Crystal	Space group	Case	Theory	Remark	Result	experimental value
Co2Al2Si	P-3m1	under uniaxial strain of -2% in the [0001] direction	vdW-DF3-opt2	-	cell volume per atom 12.6 Å3/atom	-
ordered In0.625Al0.375As	R3m	-	r2SCAN meta-GGA	-	density ρ 4.950 g/cm^3; mean nearest-neighbor separation 2.540 Å; a-axis length 4.202 Å; c 82.56 Å; average of the 4 shortest interatomic distances from the As site 2.577 Å	-
SrCuPb	I4_1md	cell parameters taken from SrCuGe	GGA-PBEsol	-	DOS within ~0.2 eV of EF 0.451 states/eV per atom	-
Li3Ag2AuAt6	P31m	-	r2SCAN-L	-	calculated energy band gap 1.16 eV	-
AgTlTe	Pnma	+0.8% biaxial strain in the (001) plane	GGA-PBEsol	-	cell volume per atom 26.9 Å3/atom	unstrained AgTlTe (Pnma): volume 27.63 Å³/atom (diffraction)
Mg2Cd4SeTe5	P3m1	-	PET-MAD-S 1.6 (machine-learned potential)	without LO-TO splitting	highest Γ-point phonon frequency 304 1/cm	-
In2AlAsSb2	P3m1	under biaxial strain of -1% in the (0001) plane	GGA-PBEsol	without LO-TO splitting	highest Γ-point phonon frequency 336 1/cm	-
TiNbSnC	P-6m2	-	r2SCAN meta-GGA	-	cell volume per atom 15.3 Å3/atom	-
Ca2SeTe	R-3m	-	GGA-PBEsol	-	cell volume per atom 28.0 Å3/atom	-
delta′-NbN	P63/mmc	-	r2SCAN meta-GGA	-	cell volume per atom 10.7 Å3/atom	volume 10.55 Å³/atom (diffraction)
CaCdAsH	P63mc	-	r2SCAN meta-GGA	-	CBM effective mass 0.48 m0	-
lithium stannate (Li2SnO3)	Cmmm	under uniaxial strain of +2.4% in the [100] direction	PET-OMat-S (machine-learned potential)	-	lowest optical-branch frequency at the BZ center (negative for an imaginary mode) 201.8 1/cm	-